Simulation summary

At the DFT-PBEsol level, FeNi₄CuS₈ [F-43m, #216] shows an electronic density of states near the Fermi level (within about 0.4 eV) of 0.581 states/eV per atom.
At the WC level, η2-CuAl [C2/m, #12] shows a theoretical VBM–CBM gap of 0.00 eV. In the lab, CuAl (C2/m) shows a band gap of 0 eV (metallic, no gap).
At the DFT-PBE level, SrCd2P2 [P-3m1] shows a ΔH_f of -0.62 eV/atom.
According to DFT-r2SCAN, NiCa₃O₄F [I4/mcm, #140] has a max. atomic spin moment m_s of 1.880 μ_B.
According to DFT-PBE, distrontium rhodate [I4/mmm, #139] has an electronic density of states near the Fermi level (within about 0.2 eV) of 0.489 states/eV per atom, a spin polarization near the Fermi level of -29.76 % and a max. atomic spin moment m_s of 0.526 μ_B.
At the PBE0@PBE level, ordered Ga₀.₂₅Al₀.₇₅N [Pm, #6] (-3% uniaxial deformation along [100]) shows a theoretical VBM–CBM gap of 5.35 eV. In the lab, Ga0.25Al0.75N (alloy, wurtzite, P63mc) shows a band gap of 5.25 eV (film, 300 K, deep-UV photoluminescence).
According to rev-vdW-DF2, 1T-platinum(IV) selenide [P-3m1, #164] (remark: without LO-TO splitting) has an ω_max(Γ) of 213 cm⁻¹.
At the DFT-PBE level, rock-salt NaF [Fm-3m] (+2% uniaxial strain along [110], other dimensions held) (remark: without LO-TO splitting) shows an ω_max(Γ) of 227 cm⁻¹. In the lab, unstrained NaF (Fm-3m) shows a highest zone-centre phonon of 250.5 cm⁻¹.
According to rev-vdW-DF2, TiMnO₂Br₂ [Pmm2, #25] has a net magnetization of 0.00 μ_B/atom.
According to DFT-r2SCAN, TiLi₈O₆ [R-3, #148] has a hole conductivity effective mass (directional harmonic mean) of 1.251 m0.
According to DFT-PBEsol, WMo7N8 [P3m1] has a ΔH_f of -0.58 eV/atom.
According to rev-vdW-DF2, boron monoarsenide [P-6m2, #187] has a V/N of 18.3 Å³ per atom. Experimentally, BAs (F-43m) has a volume of 13.63 Å³/atom (diffraction).
At the DFT-PBE level, titanium monosilicide [Cmmm, #65] (+2.4% (100) biaxial strain, out-of-plane dimension fixed) shows an electronic density of states near the Fermi level (within about 0.2 eV) of 0.591 states/eV per atom, a total energy per atom referenced to zero strain of 14.52 meV atom⁻¹ and an average in-plane normal stress (+ tensile, − compressive) of 6.223 GPa.
At the DFT (LDA) level, V₃TiO₈ [P2/m, #10] (+1% (001) biaxial strain, out-of-plane dimension fixed) shows an electronic density of states near the Fermi level (within about 0.4 eV) of 0.511 states/eV per atom, a spin polarization near the Fermi level of 82.29 % and a max. atomic spin moment m_s of 1.320 μ_B.
At the MACE-MPA-0 (machine-learned potential) level, cubic perovskite caesium germanium iodide shows a ΔE relative to P4/mbm of 0.00 meV atom⁻¹.
According to DFT-PBEsol, ordered ZnS₀.₈₇₅Se₀.₁₂₅ [P3m1, #156] (P = 15 GPa) has an electron effective mass of 0.19 m0.